Simulation summary

We ran LAK on NaCl-type barium selenide (at 0.5 GPa) and found that its calculated min. direct gap is 2.696 eV. Measurements on BaSe (NaCl structure, Fm-3m) at ambient pressure find a smallest direct gap of 3.66 eV (2 K, at X). When YReFe11 intermetallic (Imm2) is calculated with PBE, the magnetic moment per atom is 1.65 μ_B/atom. We ran HSE06@PBE on Zn6S5Se (P3m1) and found that its calculated min. direct gap is 2.740 eV. When germanium-II is calculated with PBEsol, the mean atomic volume is 18.3 Å^3/atom. In experiments on Ge (Fd-3m), the volume is 22.64 Å³/atom (298 K, diffraction). We ran GFN1-xTB (tight binding) on CSi7 (R3) and found that its mean atomic volume is 17.3 Å^3/atom. When Ge3SiO8 (C2/m) (under uniaxial strain of -2.4% in the [100] direction) is calculated with GW (G0W0@PBE), the calculated Eg is 4.72 eV. When the potassium copper niobium selenide KCu2NbSe4 (Ama2) is calculated with HSE06, the calculated Eg is 2.32 eV. We ran r2SCAN on CdHgSeTe (P3m1) (-1.5% [0001] uniaxial strain, lateral dimensions fixed) and found that its elastic strain energy is 1.863 meV atom⁻¹ and its tension-positive uniaxial stress is -1.119 GPa.